Calculated properties

crystal	symmetry	system	experiment	theory	remark	calculated bandgap [eV]
Fe4Pd5	I4/mmm	-	-	HSE06	doubtful: it relaxed to a cell whose proportions differ from the given one's by over 8%	0.00
orthorhombic RbC	Immm	-	-	HSE06	-	4.40
Zn2Cd2SSe2Te	Amm2	-	-	TM	-	0.60
orthorhombic Ba6NaCd2In3	Immm	ε_biax = -1% in the (010) plane	-	HSE06	-	0.00
tetragonal Ti2PdSb3	P-4m2	-	-	vdW-DF3-opt2	-	0.00
tetragonal ZrWAg	P4/nmm	-	-	WC	-	0.00
monoclinic Bi2Sb2SSeTe4	Cm	under uniaxial strain of -2% in the [001] direction	-	r2SCAN+D3(BJ)	-	0.62
trigonal YSc4AlN6	P-3m1	-	-	vdW-DF-C09	-	0.00
KTiF5	Immm	-	-	HSE06	-	6.36
trigonal CaInVF6	P312	under uniaxial strain of -2.25% in the [0001] direction	-	PBEsol	doubtful: the cell isn't fully relaxed	0.06
rhombohedral CdZnSeTe	R3m	ε_biax = -0.8% in the (10-10) plane	-	PBEsol	-	0.62
TiPtAg	P4/nmm	-	-	HISS	-	0.00
orthorhombic Al4CS2O2	Cmc2_1	-	-	GW (G0W0@r2SCAN)	-	3.39
trigonal MgO (magnesium oxide)	P3m1	+2.4% shear, axes [1-100] and [11-20]	unstrained MgO (phase not stated): band gap 7.8 eV (bulk value, approximate)	HSE06	-	5.22
tetragonal Ni2ZnGe	P4/mmm	-	-	r²SCAN	-	0.00
monoclinic Ba2MnH7	Cm	-	-	HISS+SOC	-	3.59
monoclinic Bi3GaP4	Pm	using the In3GaP4 cell parameters	-	PBEsol	-	0.00
orthorhombic W5Ag	Cmmm	+2% biaxial strain parallel to (001), zero out-of-plane strain	-	HISS	-	0.00
orthorhombic ordered Ba1.5Sr1.5Zn	Immm	-	-	WC	-	0.00
tetragonal Mg2SnSiN4	I-42m	P = 10 GPa	-	PBEsol+D3(BJ)	-	1.71
wolframite-type nickel tungstate	-	ε_biax = -0.75% in the (010) plane	unstrained NiWO4 (monoclinic wolframite, P2/c): band gap 3.0 eV (powder, 300 K, optical absorption)	SCAN+rVV10	not the ground state	1.95
AgAlSe2	P3m1	-1.5% biaxial strain in the (0001) plane	unstrained AgAlSe2 (chalcopyrite, I-42d): band gap 2.55 eV	PBEsol	-	0.81
rhombohedral GaAlPAs	R3m	-	-	HSE06	-	2.13
MoPd3Zn2	P4/mmm	-	-	HSE06	-	0.00